Computed values

When Ca2 F5 H2 Y1 [Imm2, No. 44] is calculated with r2SCAN meta-GGA, the magnetic moment is 0.0 Bohr magnetons per atom. When F6 Li1 Rb2 Sc1 [P4/mmm, No. 123] is calculated with r2SCAN meta-GGA (remark: without LO-TO splitting), the highest phonon wavenumber at q = 0 (without LO–TO splitting) is 511 cm⁻¹. When Al1 B1 [P6$_3$/mmc, No. 194] is calculated with r2SCANh, the computed electronic band gap is 0.0 eV. We ran HSE06 hybrid DFT on Pb2IBr2Cl [Pmc21] and found that its computed min. direct gap is 3.46 eV. We ran r2SCAN meta-GGA on ZrSn2O6 [Pnnm] and found that its enthalpy of formation is -2.5 eV atom⁻¹. We ran r2SCAN+rVV10 on O4 Pd3 Tl1 [Fm-3m, No. 225] and found that its volume per atom is 14 Å^3/atom. We ran HSE06 hybrid DFT on Rb1 Sc5 Te8 [C2/m, No. 12] and found that its computed electronic band gap is 1.0 eV. We ran linear response in PBEsol on Mo2H3 [P-3m1] and found that its electron-phonon coupling constant λ is 0.40. We ran HSE06 hybrid DFT on Ba2 O6 W1 Zn1 [Fm-3m, No. 225] (remark: without LO-TO splitting) and found that its highest phonon wavenumber at q = 0 (without LO–TO splitting) is 837 cm⁻¹. Measurements on it find a highest zone-centre phonon of 822 cm⁻¹ (powder, Raman). We ran r2SCAN meta-GGA on Be1 Mg5 P4 [P-3m1, No. 164] and found that its enthalpy of formation is -0.7 eV atom⁻¹. We ran r2SCAN+rVV10 on NaScO2 [C2/c] and found that its volumetric mass density is 3.69 g/cm³, its energy above the lowest-energy combination of other phases is 29 meV/atom and its E$_{coh}$ per atom is 5.90 eV atom⁻¹. When Be2 Ca1 Pd2 [I4/mmm, No. 139] is calculated with r2SCAN meta-GGA, the volume per atom is 16 Å^3/atom. When Be4 Se5 Zn1 [I-4m2, No. 119] is calculated with r2SCAN meta-GGA, the magnetic moment is 0.0 Bohr magnetons per atom. When double perovskite K$_2$NaGaF$_6$ is calculated with DFT (PBEsol), the volume per atom is 14 Å^3/atom. When CoTeSeCl [C2/m] is calculated with r2SCAN+rVV10, the enthalpy of formation is -0.5 eV atom⁻¹. When La1 N1 Rh1 [P4$_2$/mmc, No. 131] is calculated with r2SCAN meta-GGA, the volumetric mass density is 7.87 g/cm³, the energy above the lowest-energy combination of other phases is 1 meV/atom, the E$_{coh}$ per atom is 5.73 eV atom⁻¹ and the DOS at E$_F$ is 0.31 per eV per atom.